PET-OMAD-S+D3(BJ) (machine-learned potential) gives MoSSe [#187] (at 3 GPa) a lowest optical phonon at the zone centre (negative if imaginary) of 44.74 cm⁻¹. MACE-MPA-0 (machine-learned potential) predicts that InBP2 [#160] has an elastic constant C44 of 23.89 GPa. PET-OMAD-S (machine-learned potential) gives Zn3GaN [Pm-3m] an energy of formation of 0.33 eV/atom. r²SCAN predicts that cubic barium zirconate [#221] (starting from the R3m structure) has a volume of 14.9 Å³/atom. When BaZrO3 (Pm-3m) is measured, the volume is 14.73 Å³/atom (diffraction). GGA-PBE predicts that InGa2P3 [#146] (with the lattice vectors of InGa2As3) has a calculated band gap of 0.43 eV. r²SCAN gives La2Pd3IrPb4 [P4mm] a calculated band gap of 0.00 eV. PBE+D3(BJ) predicts that GaBNSb [#187] has a lowest optical phonon at the zone centre (negative if imaginary) of -219.6 cm⁻¹. LDA predicts that B11 ZrAg [#129] has a density of states within about 0.2 eV of the Fermi level of 0.575 states/eV per atom and a mean Fermi velocity of 4.904 10⁵ m/s. GGA-PBEsol gives L10 CoPt [#123] (FM spin arrangement) a lattice constant a of 2.659 Å, a lattice constant c of 3.673 Å, a density of 16.24 g/cm³ and a mean distance to the nearest neighbour of 2.628 Å. Experimentally, CoPt (P4/mmm) has a = 2.691, c = 3.684 Å (diffraction). Experimentally, CoPt (phase not stated) has a density of 15.74 g/cm³ (annealed, partially ordered). GGA-PBE predicts that Fe4Co3Pd [Im-3m] (+3% uniaxial strain along [111]) has a net moment of 2.08 μB/atom. GGA-PBE predicts that KLaSn2O6 [Fm-3m] has a shear modulus (Hill average) of 85.37 GPa, a Young's modulus (Hill average) of 214.8 GPa, an elastic constant C12 of 80.63 GPa, an elastic constant C44 of 76.39 GPa and a transverse speed of sound in a polycrystal of 3.721 km/s. EAM (force field) gives FePtNi2 [#166] (+1% strain applied along the [0001] axis) an energy relative to the unstrained cell of 0.789 meV/atom and a uniaxial stress, positive in tension of 2.101 GPa. GGA-PBE predicts that rhombohedral antimony (+1% strain applied along the [11-20] axis) (remark: without LO-TO splitting) has a top optical phonon of 150 cm-1. In the lab, unstrained Sb (R-3m) shows a highest zone-centre phonon of 150.8 cm⁻¹ (single crystal, 290 K, femtosecond pump-probe reflectivity). non-SCC DFTB (tight binding) gives SiO2 (silica) [#141] (remark: without LO-TO splitting) a top optical phonon of 1028 cm-1. When SiO2 (rutile (stishovite), P42/mnm) is measured, the highest zone-centre phonon is 967 cm⁻¹ (Raman scattering). GGA-PBE predicts that Co2Ni2AlSi7 [#42] has a density of 4.799 g/cm³, a mean distance to the nearest neighbour of 2.322 Å, a lattice constant a of 7.642 Å, a lattice constant b of 7.661 Å, a lattice constant c of 10.85 Å and a mean distance from the Al site to its 10 nearest neighbours of 2.578 Å. PET-OMat-S (machine-learned potential) predicts that Ti6BSn2 [#189] has an energy of formation of -0.42 eV/atom. GGA-PBE gives Ge3Si3N8 [#5] (with the lattice vectors of Zr3Si3N8) a calculated smallest direct gap of 1.185 eV. rVV10 predicts that WReS2Te2 [#156] has a density of states within about 0.2 eV of the Fermi level of 0.521 states/eV per atom. TPSS gives NaI [Fm-3m] (-0.5% biaxial strain in the (111) plane) a hole mass (harmonic mean over directions) of 0.811 m_e, an energy relative to the unstrained cell of 0.296 meV/atom and a mean in-plane stress, positive in tension of -0.136 GPa. PBE0@PBE predicts that SnSiO4 [#65] has a calculated smallest direct gap of 4.759 eV. LDA gives a freestanding sheet of PtSeTe (isotropic in-plane strain of -0.5%) a density of states within about 0.2 eV of the Fermi level of 0.307 states/eV per atom. MACE-MPA-0 (machine-learned potential) gives NaReO4 (sodium perrhenate) [#141] a volume of 17.5 Å³/atom. LDA gives rhombohedral KNbO3 [R3m] (+2% biaxial strain in the (0001) plane) a calculated band gap of 2.06 eV. LDA+U predicts that H2FeO2 [#164] has an elastic constant C44 of 31.18 GPa, a largest spin moment on one atom of 3.436 μB and a Poisson's ratio (Hill average) of 0.273. In experiments on it, the ordered moment is 3.5 μB (for Fe, 10 K, neutron powder diffraction).